DFT results

[r2SCAN meta-GGA] Ni3Al2Sb2 (Cm): near-Fermi-level density of states (DOS, window half-width ≈ 0.2 eV) = 0.401 states/eV per atom
[DFT (PBE)] Mn3 Sn1 (P6_3/mmc), (0001)-oriented surface, t_film = 4.2 Å: magnetic moment per atom = 2.22 μB/atom
[DFT-LDA] Co2 Fe1 Ni3 (C2/m), (100)-oriented surface, t_film = 8.0 Å: magnetic moment per atom = 1.32 μB/atom
[DFT (PBE)] rutile-type RuO2, (001)-oriented surface, t_film = 4.6 Å: workfunction = 4.34 eV [experiment: RuO2 (P42/mnm): work function 4.95 eV (uniformly oxidised above 600 C)]
[HSE06@PBE] Cd2 Mg1 Se1 Te2 (Cm), (010)-oriented surface, t_film = 6.7 Å: electron affinity = 3.47 eV
[EAM (force field)] Mo1 Pb2 (P6_422), (0001)-oriented surface, t_film = 10.1 Å: surface energy = -0.29 J m⁻²
[DFT (PBE)] Ge1 Si7 Ti4 (C2), Ga at the Si position (site 1 of 5), 14.3% Ga doping: near-Fermi-level density of states (DOS, window half-width ≈ 0.4 eV) = 0.450 states/eV per atom
[r2SCAN meta-GGA] Al2 As1 P1 (Pm), C at the P position (site 2 of 3), 16.7% C doping: cell length a = 6.790 Å, b lattice parameter = 3.827 Å, length of lattice vector c = 9.553 Å, average distance from the dopant site to its 4 nearest neighbors = 2.010 Å, ΔV_atom/V_atom = -4.373 %
[HSE06@PBE] c-Na3SbS4, (001)-oriented surface, t_film = 14.2 Å: ionization potential = 6.91 eV
[PBE+D3] Ge5 N8 Si1 (I-4), O at the N position (next to 2 Ge and 1 Si), 6.25% O doping: net spin magnetization integrated over the cell = 1 Bohr magnetons, largest atomic spin magnetic moment = 0.713 Bohr magnetons
[PBE+D3] Ag1 As2 Au1 O6 (C2/c) (remark: doubtful: it includes the strain energy of another functional's geometry): ΔHf = -0.72 eV atom⁻¹
[PBE+D3(BJ)] InGa7Se8 (Pm): theoretical widest gap in the density of states around EF = 0.680 eV, theoretical occupied-unoccupied gap = 0.680 eV
[DFT-LDA] H2 K1 Na1 (P4/mmm), (110)-oriented surface, t_film = 15.4 Å: electron affinity = 1.44 eV
[MACE-MPA-0 (machine-learned potential)] Al1 Ga1 N2 (Pm), O at the N position (site 6 of 6), sublattice concentration 1/12: substitutional energy = -2.43 eV
[vdW-DF-cx] Al2 Ga2 S1 Se1 Te2 (P3m1) (remark: doubtful: it includes the strain energy of another functional's geometry): enthalpy of mixing ΔH_mix from the P3m1 end members Ga4Te2SeS and Al4Te2SeS = 30.80 meV atom⁻¹
[DFT (PBEsol)] Al1 Ga1 Sb2 (P-4m2): cell volume per atom = 29.0 Å^3/atom
[DFT (PBEsol)] Ge1 Mo1 Si3 W1 (Cm): cell length a = 8.544 Å, b lattice parameter = 3.224 Å, length of lattice vector c = 6.454 Å, angle between the a and c axes of the conventional cell = 112.2 °
[DFT-LDA] gamma-TiCu (P4/nmm), (100) surface, 9.4 Å film: near-Fermi-level density of states (DOS, window half-width ≈ 0.2 eV) = 0.788 states/eV per atom
[HSE06@PBE] InGaN2 (P3m1), (11-20) surface, 10.1 Å film: theoretical Eg = 1.65 eV [experiment: In0.5Ga0.5N (alloy, wurtzite, P63mc): band gap 1.75 eV (film, 295 K, optical absorption)]
[HSE06@PBE] O3 Y2 (R-3c), (0001)-oriented surface, t_film = 5.1 Å: theoretical Eg = 3.48 eV [experiment: bulk O3 Y2 (Ia-3): band gap 5.5 eV]
[DFT-LDA] Al1 Ga1 In2 Sb4 (P3m1), (11-20)-oriented surface, t_film = 6.7 Å (remark: doubtful: it includes the strain energy of another functional's geometry): surface energy = 0.55 J m⁻²
[DFT (PBEsol)] Ge1 Mo1 Si1 (I4mm), Re at the Mo position, sublattice concentration 1/9: near-Fermi-level density of states (DOS, window half-width ≈ 0.4 eV) = 0.191 states/eV per atom
[DFT-LDA] Ge1 N8 Si5 (I-4), neutral N vacancy (next to 1 Ge and 2 Si), cell size N_atoms = 28: net spin magnetization integrated over the cell = 0.999 Bohr magnetons, largest atomic spin magnetic moment = 0.269 Bohr magnetons
[TPSS] HfGe2SiO8 (Pmmm), In substituting for Ge (site 1 of 2), 1 in 6 (remark: doubtful: it includes the strain energy of another functional's geometry): substitutional energy = 1.98 eV
[DFT-LDA] Cd1 S3 Zn2 (I-4m2): ΔHf = -0.81 eV atom⁻¹
[DFT (PBEsol)] K2 O7 Zn6 (P4_2/mnm), (100)-oriented surface, t_film = 10.8 Å: theoretical direct band gap = 1.118 eV
[DFT (PBEsol)] B20 NiSi: cell length a = 4.470 Å
[WC] Pb1 S1 Se1 Sn1 (R3m): ΔHf = -0.57 eV atom⁻¹
[DFT (PBEsol)] Li2 Nb1 O6 Os1 (R-3), Sb at the Nb position, sublattice concentration 1/4 (remark: doubtful): substitutional energy = 4.82 eV
[DFT (PBEsol)] wurtzite HgTe (P63mc), (10-10) surface, 4.0 Å film: ionization potential = 5.04 eV [experiment: HgTe (F-43m): ionisation energy 5.5 eV (photoelectric threshold)]
[DFT (PBE)] Fe1 Pd1 (R-3m), (11-20)-oriented surface, t_film = 5.4 Å (remark: doubtful): degree of spin polarisation around EF = -67.31 %
[PET-OMAD-S (machine-learned potential)] Y2ScGaN4 (R3m): ΔHf = -1.43 eV atom⁻¹